With HSE06 hybrid DFT, we obtain for ordered Cd₀.₈Mg₀.₂Te (I4̄m2, no. 119) (remark: doubtful: differences from other cells or methods may come from unequal k-meshes, smearings or other settings) a computed lowest direct bandgap of 1.812 eV. With PBEsol+D3, we obtain for Al2PSb (P-4m2) (+2% biaxial strain in the (110) plane) a computed lowest direct bandgap of 0.492 eV. With r2SCAN+rVV10, we obtain for ordered Ge₀.₅Si₀.₅O₂ (Cmmm, no. 65) a computed lowest direct bandgap of 4.033 eV. As measured, IRb (rocksalt, Fm-3m) has a band gap of 6.1 eV. Calculations on IRb (P6₃/mmc, no. 194) with HSE06 hybrid DFT yield a computed lowest direct bandgap of 4.854 eV. With PBEsol+D3(BJ)+SOC, we obtain for Be2STe (I-42d) (+3.6% biaxial strain in the (001) plane) a computed lowest direct bandgap of 1.667 eV. Calculations on AlIn₂N₆Sc₃ (Amm2, no. 38) with BEEF-vdW yield a computed lowest direct bandgap of 0.988 eV. With MS2, we obtain for CN₂O₂Y₂ (P3̄m1, no. 164) a computed lowest direct bandgap of 4.126 eV. Measurements on ZnMoO4 (P2/c) find an optical gap of 3.17 eV (at an unstated temperature, by optical absorption, on a powder of microcrystals). Calculations on ZnMoO4 (C2/c) with HISS yield a computed lowest direct bandgap of 5.293 eV and a harmonic average of the effective mass of holes over crystal directions of 1.863 m_e. Calculations on Na₂O₄Pd₃ (Immm, no. 71) (under uniaxial strain of +2% in the [001] direction) with DD-RSH-CAM yield a computed lowest direct bandgap of 2.885 eV. Measurements on BCuS2 (I-42d) find a band gap of 3.61 eV (powder, UV-Vis diffuse reflectance). With RS-DDH, we obtain for chalcopyrite BCuS₂ a computed lowest direct bandgap of 2.697 eV. With evGW@r2SCAN, we obtain for In3GaP3As (Cm) (+1.2% biaxial strain in the (001) plane) a computed lowest direct bandgap of 1.081 eV. With DD-r2SCANH+SOC, we obtain for KTlH2F4 (I422) a computed lowest direct bandgap of 8.281 eV. In the lab, O4VY (I41/amd) shows a band gap of 3.5 eV. Calculations on scheelite-type O₄VY with HSE06 hybrid DFT yield a computed lowest direct bandgap of 4.534 eV. With BEEF-vdW, we obtain for BaO₈V₂Zr (P3̄m1, no. 164) a computed lowest direct bandgap of 2.922 eV. With GLLB-SC, we obtain for GaN₂Y (P4̄m2, no. 115) (under uniaxial strain of +0.5% in the [100] direction) a computed lowest direct bandgap of 2.718 eV. Calculations on stannite-type CdCu₂GeTe₄ (pressure: 0.5 GPa) with HSE06 hybrid DFT yield a computed lowest direct bandgap of 0.778 eV. With RS-DDH, we obtain for Tl2ICl (Amm2) (+1% biaxial strain in the (001) plane) a computed lowest direct bandgap of 2.668 eV. When BaIn2O4 (monoclinic, P21/c) is measured, the band gap is 2.8 eV (powder, diffuse reflectance). With GGA-PBEsol, we obtain for BaIn₂O₄ (I4₁/amd, no. 141) a computed lowest direct bandgap of 1.872 eV. Calculations on ordered In₀.₂₅Al₀.₇₅Sb (I4̄2m, no. 121) ((100) biaxial strain, ε = +1%) with HSE06 hybrid DFT yield a computed lowest direct bandgap of 1.542 eV. With SOGGA, we obtain for Ag₃NbSe₂Te₂ (Cmm2, no. 35) a computed lowest direct bandgap of 1.515 eV. With HSE06 hybrid DFT, we obtain for CsInS₂ (I4̄m2, no. 119) a computed lowest direct bandgap of 2.787 eV. With r2SCAN+rVV10, we obtain for Rb2TaSBr5 (I4mm) (on the lattice of Cs2TaSBr5) a computed lowest direct bandgap of 2.043 eV. With r2SCAN+D3(BJ), we obtain for Mg3Zn2Te5 (I-4m2) a computed lowest direct bandgap of 2.236 eV. Calculations on BaO₆Sr₂Zn₃ (C2, no. 5) (pressure: 1.5 GPa) with HSE06 hybrid DFT yield a computed lowest direct bandgap of 3.908 eV.